Calculated properties

ScCoRh in Imma | PBE (remark: doubtful) | maximum site-projected spin moment: 0.776 μB
Zr2Ti3Nb in P-6m2 | LDA (remark: doubtful: it includes the strain energy of another functional's geometry) | energy relative to the composition-weighted average of ZrTi2 and ZrNb2 in their P-6m2 forms: 16.47 meV/atom
rutile-type RhO2 | PBE (remark: doubtful) | formation enthalpy: -0.8 eV/atom [measured: formation enthalpy -244.9 kJ/mol, or -0.8462 eV/atom (powder, 298.15 K, solid-state EMF cell)]
Si-II, neutral interstitial oxygen, 32 atoms/cell | PBEsol | maximum host-atom displacement Δr_max: 0.460 angstrom
ordered Sn0.5Ge0.5S0.5Se0.5(11-20) slab in R3m, 6.0 Å thick film | PBEsol | mean nearest-neighbour (NN) spacing: 2.481 angstrom | distance between the top and bottom atomic planes of the slab: 3.969 angstrom | shortest nearest-neighbor distance: 2.342 angstrom
ordered Ga0.5Al0.5N in P3m1 | PBE | a-axis length: 3.171 angstrom | c: 5.143 angstrom
Na2Cu2TeO6 in C2/m, neutral sodium vacancy defect, 33-site supercell, all Δμ = 0 relative to the elemental phases | r2SCAN | defect formation enthalpy ΔH_f: 4.0 eV
Pt2GeSi in Pmc21 | PBE | formation enthalpy: -0.6 eV/atom